## rhombohedral Sr₂RuAgO₆ (R3), cesium dopant on a strontium site (Cs_Sr) (6-fold site), 1 out of 8
HSE06 results
calculated largest energy gap near the Fermi level: 0.371 eV
calculated electronic gap between occupied and empty levels: 0.371 eV
total spin moment per cell: 3 μ_B
maximum local spin moment: 1.786 μ_B

## antifluorite Li₂O
DD-r2SCANH results
calculated largest energy gap near the Fermi level: 8.828 eV
calculated electronic gap between occupied and empty levels: 8.828 eV
experiment: optical gap = 6.6 eV (optical absorption)